Computed values

PbO, sheet, -1.2% uniaxial strain in its plane, at right angles to a shortest lattice vector / HSE03 / calculated band gap 3.50 eV
C54 TiGe$_{2}$, -2.25% biaxial strain in the (001) plane / PET-OMat-S (machine-learned potential) / volume 15.6 Å³ per atom [experimental value: unstrained TiGe2 (Fddd): volume 15.97 Å³/atom (diffraction)]
ordered Ga$_{0.5}$Al$_{0.5}$As (P$\bar{4}$m2), -4.5% biaxial strain in the (001) plane, other dimensions held / HSE06@PBE / calculated band gap 1.72 eV
V$_{2}$OsP$_{2}$ (Pnnm) / DFT-PBE / largest spin moment on one atom 0.000 μB
TiMoSi$_{2}$ (Pmn2$_{1}$), +4.5% shear strain between [001] and [100] / DFT-PBEsol / density of states within about 0.2 eV of the Fermi level 0.508 states/eV per atom / energy relative to the unstrained cell 8.210 meV/atom / shear stress 4.121 GPa
Na$_{6}$SbBi (P$\bar{6}$m2), +2% uniaxial strain along [0001], other dimensions held / DFT (LDA) (remark: without LO-TO splitting) / top optical phonon 196 cm⁻¹
ordered Al$_{0.75}$In$_{0.25}$As (P$\bar{4}$3m) / DFT-PBE (remark: doubtful) / static permittivity 13.1
PbSnSTe (R3m) / DFT-PBE / lattice constant a 4.388 Å / lattice constant c 21.57 Å / density 6.725 g/cm³ / mean distance to the nearest neighbour 3.023 Å
RuCo$_{2}$Si$_{6}$ (P$\bar{3}$m1), at 5 GPa / SevenNet-l3i5 (machine-learned potential) / volume 13.1 Å³ per atom
InScAl2O6 (Imm2) / DFT-PBEsol / volume 9.7 Å³ per atom
In$_{3}$Ga$_{2}$P$_{4}$As (R3m) / PBE+D3 / hole mass (harmonic mean over directions) 0.109 m_e
CdSnO$_{2}$ (P4/nmm) / SCAN / mean electron mass 0.51 electron masses
WPt2Te6 (C2/m) / DFT-PBEsol / mean distance from the W site to its 6 nearest neighbours 2.724 Å
AlTaO4 (I-4m2), -2% biaxial strain in the (001) plane / DFT-PBE / strain normal to the (001) plane 2.418 %
hafnium niobium oxide (HfNbO4) (Pmmn, orthorhombic), (001) in-plane biaxial strain of +1.5% / DFT-PBE (remark: doubtful: the average over energy may be far from the value at the Fermi level itself, and can even change the other way) / density of states within about 0.4 eV of the Fermi level 0.507 states/eV per atom
theta-TaN (P-6m2) / DFT-PBEsol / energy of formation -1.37 eV per atom [experimental value: TaN (phase not stated): formation enthalpy -58.2 kcal/mol, or -1.26 eV/atom (298 K)]
Er$_{2}$Mn$_{7}$P$_{4}$ (Pmn2$_{1}$) / DFT-PBE / volume 13.8 Å³ per atom
AgIn$_{2}$Sn$_{2}$ (I4/mmm), +2% uniaxial strain along [110] / DFT-PBEsol / volume 24.1 Å³ per atom
DyCrSb$_{3}$ (Pbcm) / DFT-PBE / volume 23.9 Å³ per atom
ordered Hf$_{0.25}$Ti$_{0.75}$O$_{2}$ (Immm) / hybrid DFT (HSE06) / calculated band gap 3.49 eV
SrFeO$_{2}$ (P4/mmm) / DFT (r2SCAN) / density of states within about 0.2 eV of the Fermi level 0.303 states/eV per atom / mean Fermi velocity 3.718 10⁵ m/s / spin polarisation near the Fermi level -62.97 % / largest spin moment on one atom 3.228 μB [experimental value: ordered moment 3.6 μB (for Fe, 10 K, neutron powder diffraction)]
BaCa$_{2}$PAs (P4mm) / HSE06@PBE / calculated band gap 2.25 eV
KV$_{3}$Ge$_{2}$O$_{9}$ (P6$_{3}$/mmc) / DFT (r2SCAN) / calculated gap between filled and empty bands at the mesh's k-points, which can be wider than the band gap (0 if under 0.1 eV) 0.49 eV
Ge$_{5}$C (P$\bar{6}$2m) / DFT (LDA) / density of states within about 0.4 eV of the Fermi level 0.050 states/eV per atom
Mn$_{2}$Fe$_{3}$Ni$_{7}$ (Fmmm) / DFT-PBEsol / longest distance from Mn to its first shell of neighbours 2.552 Å
rock-salt ZrN (Fm$\bar{3}$m) / PW91 / elastic constant C44 122.6 GPa / Poisson's ratio (Hill average) 0.247 / longitudinal speed of sound in a polycrystal 7.975 km/s / transverse speed of sound in a polycrystal 4.620 km/s / elastic Debye temperature 663.3 K [experimental value: C44 138 GPa (rock salt), Poisson's ratio 0.25, Debye temperature 515 K (calorimetric)]
CoCu$_{2}$Pd$_{3}$In$_{6}$ (P2/m) / DFT-PBE / volume 19.8 Å³ per atom
2H-GaSb / MACE-MPA-0 (machine-learned potential) (remark: without LO-TO splitting) / top optical phonon 203 cm⁻¹ [experimental value: GaSb (zinc blende, F-43m): highest zone-centre phonon 225.6 cm⁻¹ (Raman scattering)]
CuCdGaO$_{3}$ (P3m1), at 4 GPa / DFT (r2SCAN) / change in volume -2.623 %
RuPtCo4Si6 (I-42m) / DFT (LDA) / energy of formation -0.41 eV per atom
WMoTa$_{2}$S$_{8}$ (P3m1), at 3 GPa / DFT (r2SCAN) / calculated band gap 0.00 eV
iridarsenite (IrAs$_{2}$) (P2$_{1}$/c) / hybrid DFT (HSE06) / calculated band gap 1.37 eV [experimental value: optical gap 1.0 eV (298 K, approximate)]